GeSi2N4 (space group Pm), neutral N vacancy (site 6 of 8), 28-atom cell / DFT-PBEsol / calculated largest E_g near the Fermi energy: 1.071 eV / calculated energy of the lowest unoccupied state relative to the highest occupied state: 0.000 eV
MgCd2ZnS4 (space group Pm), neutral Cu interstitial, 32-atom cell / PBE+D3(BJ) / calculated largest E_g near the Fermi energy: 1.309 eV / calculated energy of the lowest unoccupied state relative to the highest occupied state: 0.000 eV
SSe9Sn5 (space group P3m1, #156) / PBEsol+D3(BJ) / calculated largest E_g near the Fermi energy: 0.319 eV / calculated energy of the lowest unoccupied state relative to the highest occupied state: 0.319 eV
MoS2Se2W (space group P-6m2, #187), under +1.5% of biaxial strain in the (0001) plane (on the ordered crystal's own axes) / GFN1-xTB (tight binding) / calculated largest E_g near the Fermi energy: 0.579 eV / calculated energy of the lowest unoccupied state relative to the highest occupied state: 0.579 eV [observed: MoS2Se2W (alloy, P63/mmc): optical gap = 1.74 eV (nanostructure, UV-Vis absorbance)]
Hf2N8Sn3Zr (space group P1, #1), Zr_{Sn}⁰ (site 2 of 3), 28-atom cell / RPBE / calculated largest E_g near the Fermi energy: 1.703 eV / calculated energy of the lowest unoccupied state relative to the highest occupied state: 1.703 eV
HfSSe, I substituting for S in a sheet, 14.3% I / DFT-HSE06 (remark: doubtful: differences from other cells or methods may come from unequal k-meshes, smearings or other settings) / calculated largest E_g near the Fermi energy: 1.395 eV / net spin magnetic moment per cell: 0.500 μB / largest local magnetic moment (spin contribution): 0.045 μB
t-HfO2, Sn_{Hf}, 1 in 8 / DFT-HSE06 / calculated largest E_g near the Fermi energy: 5.856 eV / calculated energy of the lowest unoccupied state relative to the highest occupied state: 5.856 eV [observed: undoped HfO2 (amorphous): band gap = 5.7 eV (electron energy loss spectroscopy)]
C2SiZr (space group P63mc, #186) / WC / calculated largest E_g near the Fermi energy: 0.767 eV / calculated energy of the lowest unoccupied state relative to the highest occupied state: 0.767 eV
I2O6Zn (space group P21, #4), Si_{I} (site 1 of 2), 12.5% Si / r2SCAN+D3(BJ) / calculated largest E_g near the Fermi energy: 2.916 eV / calculated energy of the lowest unoccupied state relative to the highest occupied state: 0.317 eV [observed: undoped I2O6Zn (P21): optical gap = 3.9 eV (at room temperature, by optical absorption)]
Bi2Sb2SeTe5, Te_{Sb}⁰ (next to 6 Te) in a sheet, 20-atom cell / DFT-r2SCAN / calculated largest E_g near the Fermi energy: 0.385 eV / calculated energy of the lowest unoccupied state relative to the highest occupied state: 0.000 eV
β-N4Si3, S_{N} (site 1 of 2), 1 in 16 / AM05 / calculated largest E_g near the Fermi energy: 3.197 eV / calculated energy of the lowest unoccupied state relative to the highest occupied state: 0.000 eV [observed: undoped N4Si3 (amorphous): band gap = 5.0 eV (298 K)]
AlInN3Sc (space group P3m1, #156), Ti_{In}, under -1.5% of biaxial strain in the (0001) plane, 1 in 4 / DFT-PBEsol / calculated largest E_g near the Fermi energy: 1.296 eV / calculated energy of the lowest unoccupied state relative to the highest occupied state: 0.000 eV
In2N3Sc (space group Cmc21, #36), v_{In}⁰ (site 1 of 2), 24-atom cell / DFT-r2SCAN (remark: doubtful) / calculated largest E_g near the Fermi energy: 0.342 eV
SSeZn2 (space group P-4m2, #115), Zn_{i}⁰, 32-atom cell / DFT-PBE / calculated largest E_g near the Fermi energy: 0.955 eV / calculated energy of the lowest unoccupied state relative to the highest occupied state: 0.000 eV
chalcopyrite CuGaTe2 / B3LYP / calculated largest E_g near the Fermi energy: 1.478 eV / calculated energy of the lowest unoccupied state relative to the highest occupied state: 1.478 eV [observed: band gap = 1.2 eV (chalcopyrite, 300 K)]
B2MgS6Sr2 (space group C2/m, #12), v_{Sr}⁰, 33-atom cell / DFT-r2SCAN / calculated largest E_g near the Fermi energy: 2.189 eV / calculated energy of the lowest unoccupied state relative to the highest occupied state: 2.189 eV
Al2GaN4Sc (space group Pm, #6), N_{i}⁰, 32-atom cell / DFT-HSE06 (remark: doubtful) / calculated largest E_g near the Fermi energy: 1.924 eV
delafossite CuO2Rh, under +3% of biaxial strain in the (0001) plane / DFT-PBE / calculated largest E_g near the Fermi energy: 0.605 eV / calculated energy of the lowest unoccupied state relative to the highest occupied state: 0.605 eV [observed: unstrained CuO2Rh (3-layer polytype, R-3m): band gap = 1.9 eV (powder, absorption edge in diffuse reflectance)]
Mg3Cd3S5Se (space group P3m1), neutral S vacancy (site 3 of 5), 36-atom cell / PBE+D3 / calculated largest E_g near the Fermi energy: 0.838 eV / calculated energy of the lowest unoccupied state relative to the highest occupied state: 0.838 eV
CrNa2O4 (space group Cmcm, #63), Ca_{Na} (4-fold site), 1 in 12 / DFT-r2SCAN / calculated largest E_g near the Fermi energy: 2.807 eV / calculated energy of the lowest unoccupied state relative to the highest occupied state: 0.062 eV
GeSi5Sn2 (space group Cmm2, #35), Ge_{Sn}⁰, 32-atom cell / DFT-r2SCAN / calculated largest E_g near the Fermi energy: 0.407 eV / calculated energy of the lowest unoccupied state relative to the highest occupied state: 0.407 eV
MgO2Zn (space group Pmn21, #31) / HSE06@PBE / calculated largest E_g near the Fermi energy: 3.529 eV / calculated energy of the lowest unoccupied state relative to the highest occupied state: 3.529 eV [observed: MgO2Zn (alloy, P63mc): band gap = 4.5 eV (film)]
S2SeZn3 (space group P3m1, #156), I_{Se} (site 1 of 2), 1 in 8 / DFT-r2SCAN / calculated largest E_g near the Fermi energy: 1.931 eV / calculated energy of the lowest unoccupied state relative to the highest occupied state: 0.000 eV
chalcopyrite MgSiN2 (space group I-42d) / DFT (LDA) / calculated largest E_g near the Fermi energy: 3.359 eV / calculated energy of the lowest unoccupied state relative to the highest occupied state: 3.359 eV [observed: MgSiN2 (wurtzite-type superstructure, orthorhombic, Pna21): band gap = 5.6 eV (powder, X-ray absorption and emission spectroscopy)]
Pb4S2SeTe (space group P-1, #2), v_{Se}⁰, 32-atom cell / DFT (LDA) / calculated largest E_g near the Fermi energy: 0.215 eV / calculated energy of the lowest unoccupied state relative to the highest occupied state: 0.215 eV
Si, C_{Si}, 3.12% C / HSE06@PBE / calculated largest E_g near the Fermi energy: 1.128 eV / calculated energy of the lowest unoccupied state relative to the highest occupied state: 1.128 eV [observed: undoped Si (Fd-3m): band gap = 1.1 eV (bulk)]
CdSe3TeZn3 (space group Cm, #8) / DFT-PBE / calculated largest E_g near the Fermi energy: 0.468 eV / calculated energy of the lowest unoccupied state relative to the highest occupied state: 0.468 eV
C2SiTi (space group R3m, #160), Sc_{Ti}, under -1% of biaxial strain in the (0001) plane (on the ordered crystal's own axes), 1 in 16 / DFT-PBEsol / calculated largest E_g near the Fermi energy: 1.160 eV / calculated energy of the lowest unoccupied state relative to the highest occupied state: 0.000 eV
Al2N3Sc (space group P-3m1, #164), H_{i}⁰, 36-atom cell / DFT-r2SCAN (remark: doubtful) / calculated largest E_g near the Fermi energy: 1.542 eV
O2Si (space group I4/mcm, #140), v_{O}⁰, 24-atom cell / PBE0@PBE / calculated largest E_g near the Fermi energy: 5.910 eV / calculated energy of the lowest unoccupied state relative to the highest occupied state: 5.910 eV [observed: undoped O2Si (quartz, P3121): band gap = 9.0 eV (approximate)]
HgZnS2 (space group Cm) / DFT-PBEsol / calculated largest E_g near the Fermi energy: 0.610 eV / calculated energy of the lowest unoccupied state relative to the highest occupied state: 0.610 eV
KNa4Cl5 (space group C2/m) / PBE+D3 / calculated largest E_g near the Fermi energy: 5.107 eV / calculated energy of the lowest unoccupied state relative to the highest occupied state: 5.107 eV